Calculated properties

With HSE06 hybrid DFT, we obtain for TaTi2W3 in Amm2 a cell volume per atom of 16.3 A^3/atom. Calculations on Mg4SiGeO8 in F-43m with r2SCAN+D3(BJ) yield a hole effective mass (harmonic mean over directions) of 2.157 mₑ. With r2SCAN meta-GGA, we obtain for HfGaAl in Imma a calculated VBM–CBM gap of 0.00 eV. Calculations on Mg2Rh4ZnSi in P4/mmm with DFT (PBEsol) yield an elastic stiffness constant C33 of 274.2 GPa, an elastic stiffness constant C44 of 95.34 GPa, a Poisson's ratio from the Hill-averaged bulk and shear moduli of 0.285, an aggregate compressional wave velocity V_P of 5.905 km s⁻¹, a transverse elastic wave velocity in the polycrystal of 3.239 km s⁻¹ and a Debye temperature (elastic) of 452.6 K. Calculations on YGaAlAs3 in C222_1 with HSE06 hybrid DFT yield a formation energy of -0.66 eV/atom. With BEEF-vdW, we obtain for Ru2AgCu3 in Amm2 a formation energy of 0.44 eV/atom. With HSE06 hybrid DFT, we obtain for K2InBiI6 in R3 a calculated VBM–CBM gap of 1.88 eV. Calculations on beta-cristobalite SiO2 in I-42d (+2% uniaxial strain along [110], other dimensions held) with HSE06 hybrid DFT yield a calculated E_g^dir of 7.595 eV. Measurements on unstrained SiO2 (P42/mnm) find an optical gap of 8.75 eV (single crystal, 290 K, optical absorption threshold). With GFN1-xTB (tight binding), we obtain for GeSi5 in C2/m (remark: without LO-TO splitting) a highest optical phonon frequency at Γ of 440 cm^-1. Calculations on SnH3Cl in Cmc2_1 (at 4 GPa) with rVV10 yield a cell volume per atom of 14.5 A^3/atom. Calculations on Pb2LaTaO6 in R-3 with DFT-LDA yield an average electron effective mass of 0.45 mₑ. With DFT (PBEsol), we obtain for α-cristobalite germanium(IV) oxide in P4_12_12 (+3% biaxial strain in the (110) plane) a low-frequency dielectric constant of 5.6. Experimentally, unstrained GeO2 (P42/mnm) has a static permittivity of 14.5 (single crystal, in the basal plane, infrared reflectance). With HSE06+BSE, we obtain for Rb2Cu2HfS4 in C222 a RI at 589 nm (incl. excitons) of 2.432. With PET-MAD-S 1.6 (machine-learned potential), we obtain for BaRhZn2 in R3m a cell volume per atom of 23.5 A^3/atom. With HSE06 hybrid DFT, we obtain for Cd2InBiO6 in R3 a formation energy of -1.11 eV/atom. Calculations on FeCo4Zn3 in P4/mmm with r2SCAN meta-GGA (remark: doubtful) yield a cell volume per atom of 11.7 A^3/atom.